α-Sn (Fd-3m), at 0.5 GPa
functional: r2SCAN
calculated band gap E$_{g}$: 0.00 eV
lab value: Sn (Fd-3m) at ambient pressure: band gap 0 eV (at an unstated temperature)

Ga$_{2}$AlN$_{3}$ (P3m1), P3m1 site ordering, fraction of unlike pairs = 33%
functional: HSEsol
calculated band gap E$_{g}$: 3.73 eV
lab value: Ga2AlN3 (alloy, P63mc): band gap 4.09 eV (film, photoluminescence peak)

ordered Mg$_{0.75}$Zn$_{0.25}$O (Pm$\bar{3}$m)
functional: r2SCAN
calculated band gap E$_{g}$: 3.04 eV

ordered Hf$_{0.75}$Zr$_{0.25}$S$_{0.75}$Se$_{1.25}$ (P3m1), +2.4% isotropic strain within the (0001) plane
functional: PBE+D3(BJ)
calculated band gap E$_{g}$: 0.46 eV